Simulation summary

At the DFT-r2SCAN level, HoNi₂Si₂ (I4/mmm, #139) shows a mean atomic volume of 14.6 Å³/atom. As measured, it has a volume of 14.77 Å³/atom (diffraction).